Calculated properties

Q: What does r²SCAN+U give for Cs3NiCl5 [Cmcm]?
A: The magnetic moment is 0.0 μB/atom.

Task: estimate the r²SCAN result for MnFeGe2 [P2_1].
Answer: magnetic moment 1.2 μB/atom

Q: What does r²SCAN give for Cs2Ru2O9 [R-3m]?
A: The magnetic moment is 0.0 μB/atom.

Q: What does r²SCAN+U give for MgV2O4 [P1] (remark: the magnetic order is undecided)?
A: The magnetic moment is 0.3 μB/atom.

Q: What does PBE give for Cr2O3 [R-3c]?
A: The magnetic moment is 0.0 μB/atom.

Q: What does r²SCAN+U give for Li4CoPtO6 [C2] (remark: the magnetic order is undecided)?
A: The magnetic moment is 0.1 μB/atom.

Q: What does r²SCAN give for Fe5B2P [I4/mcm]?
A: The magnetic moment is 1.4 μB/atom.
Measurements on it find a saturation moment per atom of 1 μB (tetragonal Cr5B3 type, ceramic, 5 K, SQUID magnetometry).

Q: What does PBE give for Mg6Pd [Cmcm]?
A: The magnetic moment is 0.0 μB/atom.

Q: What does r²SCAN+rVV10 give for RhTe3 [P2_1/c]?
A: The magnetic moment is 0.0 μB/atom.

Q: What does HSE06 give for BaHfF6 [Cmme]?
A: The magnetic moment is 0.0 μB/atom.

Q: What does r²SCAN+rVV10 give for K2CaSnTe4 [I-42m]?
A: The magnetic moment is 0.0 μB/atom.

Q: What does r²SCAN+U give for Ba4Mn2Nb2O11 [C2/m]?
A: The magnetic moment is 0.0 μB/atom.